Computed values

formula, symmetry, case, experimental value, theory, remark, result
SrMg, Cmmm, -, -, PET-OMat-S (machine-learned potential), doubtful: the cell and its end members may not have kept one structure, energy of mixing from Sr and Mg in the P63/mmc structure -49.54 meV/atom
MgAg₂, C2/m, "neutral Mg-site vacancy (V_Mg), supercell of 36 atoms, under silver-rich conditions", -, PET-MAD-S 1.6 (machine-learned potential), -, defect formation energy 0.87 eV
(100)-oriented AgCuAs₂S₂ surface, Pmn2₁, slab thickness = 5.8 Å, -, PBE, -, electron affinity 3.92 eV
In₂GaSb₃Te₉, -, 2D form, -, PET-OMat-S (machine-learned potential), -, energy of formation -0.18 eV per atom
(110)-oriented ordered Ta₀.₅Nb₀.₅C surface, P4/mmm, slab thickness = 4.4 Å, -, PBEsol, -, surface energy 1.94 J/m²
(100)-oriented YSc₄N₅ surface, C2/m, slab thickness = 4.7 Å, -, rev-vdW-DF2, doubtful: it includes the strain energy of another functional's geometry, surface energy 3.36 J/m²
ordered In₀.₅Ga₀.₅Se, P3m1, "2D form, 2L", -, LDA, doubtful, ionization potential 5.80 eV
ordered GaSe₀.₅S₀.₅, P-6m2, "Ga-site Cd (Cd_Ga) (next to 1 Ga and 3 Se), 1-in-16 replacement", -, PBE+D3(BJ), "doubtful: the moment doesn't fit the electron count, so bands are partly filled on this k-mesh", calculated widest gap near the Fermi level 0.442 eV; calculated gap between filled and empty levels 0.000 eV
W₂MoSi₆, Fmmm, -, -, PBEsol, -, lattice constant a 4.527 Å; lattice constant b 7.820 Å; lattice constant c 13.58 Å; density 8.736 g/cm³; mean distance to the nearest neighbour 2.591 Å; shortest distance between two atoms 2.583 Å
BaSrF2Cl2, Imma, "(110) surface, 4.3 Å film", -, PBE, -, ionization potential 7.47 eV
HfTiSi4, Amm2, -, -, PBEsol, -, energy of formation -0.66 eV per atom
(110)-oriented sphalerite-type cadmium(II) selenide surface, -, slab thickness = 12.9 Å, -, TPSS, doubtful: it includes the strain energy of another functional's geometry, surface energy 0.25 J/m²
ordered InSe₀.₇₅S₀.₂₅, C2/m, -, -, revPBE+D3, -, hole mass (harmonic mean over directions) 0.213 m_e
HfPd2, I4/mmm, "Au substituting for Pd, 1 in 18", -, revPBE, -, density of states within about 0.4 eV of the Fermi level 0.492 states/eV per atom
CoPtNi, P3m1, "Ni-site Pd (Pd_Ni), 25% Pd substitution", -, r2SCAN, -, density of states within about 0.4 eV of the Fermi level 0.898 states/eV per atom; spin polarisation near the Fermi level -67.74 %; net spin moment of the cell 11.55 μB; largest spin moment on one atom 2.089 μB
Al₃Ga₅Te₂Se₂S₄, P1, -, -, PBE, -, energy of formation -0.55 eV per atom
Fe₇Co, Im-3m, -, -, PBEsol, -, lattice constant a 5.598 Å
Li₂O (dilithium oxide), Fm-3m, -, optical gap 6.6 eV (optical absorption), HSE06@PBE, -, calculated band gap 6.61 eV
spinel MnRh₂O₄, -, -, -, r2SCAN, -, largest spin moment on one atom 4.377 μB
ZnO, F-43m, "(110) surface, 6.5 Å film", "bulk ZnO (zinc blende, F-43m): band gap 3.27 eV", PBE0@PBE, -, calculated band gap 3.70 eV
half-Heusler TiCoSb, F-43m, -, -, PET-OMat-S (machine-learned potential), -, volume 17.0 Å³ per atom
(100)-oriented Si₃GeSn₂ surface, Imm2, "hydrogen-terminated film, 6.1 Å thick", -, PBEsol, -, electron affinity 3.76 eV
marcasite-type RuSb2, Pnnm, "Pt substituting for Ru, 1 in 8", -, PBEsol, -, substitution energy -0.40 eV
(010)-oriented GaAlB₂N₄ surface, Cm, slab thickness = 5.7 Å, -, PBE0@PBE, -, calculated band gap 4.47 eV
ordered InSb₀.₂₅As₀.₇₅, P-43m, "Sb-site Se (Se_Sb), 1-in-4 replacement", -, PBEsol, doubtful, substitution energy -0.44 eV
CaCu5-type SrPt₅, -, -, -, r²SCAN+rVV10, -, density of states within about 0.4 eV of the Fermi level 0.608 states/eV per atom
ordered InSe₀.₅S₀.₅, P3m1, "2D form, number of layers: 1", -, HSE06@PBE, doubtful, ionization potential 6.56 eV
SiO2, P3121, "neutral H interstitial, 27-atom cell", -, LDA, -, net spin moment of the cell 1 μB; largest spin moment on one atom 0.074 μB
TiVGe₄, F222, -, -, LDA, -, density of states within about 0.2 eV of the Fermi level 0.462 states/eV per atom
3R-MoS2, R3m, "sheet, 4 layers", -, LDA, -, cleavage energy 0.22 J/m²
(100)-oriented Sr₂HfTiO₆ surface, I4/m, slab thickness = 11.2 Å, -, LDA+U, -, ionization potential 6.28 eV
Nb2CS2, -, sheet, -, rSCAN, -, density of states within about 0.4 eV of the Fermi level 0.294 states/eV per atom